## BaIn2La2O7 in P42/mnm
r2SCAN meta-GGA results
net spin moment: 0.00 Bohr magnetons per atom

## CuGa4Sc in I4/mmm
GGA-PBEsol results
ΔE_f: -0.40 eV atom⁻¹

## Bi2F9O6Y5 in Aem2
r2SCAN meta-GGA results
mass per unit volume: 6.26 g/cm^3
energy above the convex hull of competing phases: 19 meV atom⁻¹
E_coh: 5.89 eV atom⁻¹

## GeO8TiZr2 in I-42m
r2SCAN meta-GGA results
total (electronic + ionic) dielectric constant: 28.4

## alpha-mercury(II) iodide in P42/nmc
HSE06 hybrid DFT results
theoretical direct band gap: 2.05 eV
theoretical SOC-corrected band gap: 1.71 eV
expt.: band gap = 2.1 eV (red tetragonal, 300 K), band gap = 2.1 eV (tetragonal (red), single crystal)

## O8Sc4Ti in Cm
r2SCAN meta-GGA results
theoretical energy band gap: 3.64 eV

## Cu3S3SeV in Pmn21
r2SCAN+rVV10 results
lattice thermal conductivity along the most conductive direction at room temperature (BTE, r2SCAN): 3.86 W m⁻¹ K⁻¹
r²SCAN+vdW ratio κ_ph(50 nm grains)/κ_ph(bulk) at room temperature: 44 %

## ReTe2 in P-1
vdW-DF-cx results
mass per unit volume: 9.68 g/cm^3
expt.: ReTe2 (orthorhombic, Pbca): density = 9.712 g/cm³ (X-ray density)

## BeCd3S4 in I-42m
HSE06 hybrid DFT results
lattice contribution to the a-axis thermal conductivity at room temperature (HSE06 + BTE): 7.64 W m⁻¹ K⁻¹
lattice thermal conductivity along the b axis at room temperature from the Boltzmann transport equation with HSE06: 7.64 W m⁻¹ K⁻¹
lattice thermal cond. κ_latt ∥ c (T = 300 K, HSE06, Boltzmann eq.): 7.02 W m⁻¹ K⁻¹
phonon mean free path at 50% cumulative lattice thermal conductivity at room temperature (BTE, HSE06): 170.6 nm
directionally averaged lattice thermal conductivity κ_L of the isotopically pure crystal at room temperature from the HSE06 phonon BTE: 7.66 W m⁻¹ K⁻¹
4ph share of the total scattering rate of heat-carrying phonons at room temperature (HSE06 phonon BTE): 12.3 %

## Li2B4O7 in I41cd
r2SCAN meta-GGA results
G: 46 GPa
Young modulus: 100 GPa

## BiGeC2NH8S4 in P21
HSE06 hybrid DFT results
hole mass m_h along the lightest intralayer direction with the HSE06 hybrid functional: 1.31 m₀
ratio of maximum to minimum in-plane hole effective mass in HSE06: 1.3

## HfPdZr2 in P4/nmm
r2SCAN, from the Fermi surface results
⟨ω_p⟩: 3.86 eV

## NO5Ta2Y in Pc, (100) face
r2SCAN meta-GGA results
remark: may be polar
surface formation energy: 1.58 J m⁻²

## Ti5Si4 in Pnma
r2SCAN meta-GGA results
ΔE_f: -0.81 eV atom⁻¹
expt.: Ti5Si4 (P41212): formation enthalpy = -707 kJ/mol (direct reaction calorimetry)

## CsZnP in Cmce
HSE06 hybrid DFT results
theoretical direct band gap: 1.46 eV
theoretical SOC-corrected band gap: 1.45 eV

## lithium indium telluride in P-4m2
r2SCAN+rVV10 results
min ω_opt(Γ): 44 cm⁻¹
frequency of the highest optical mode at the Γ point (LO–TO splitting included): 345 cm⁻¹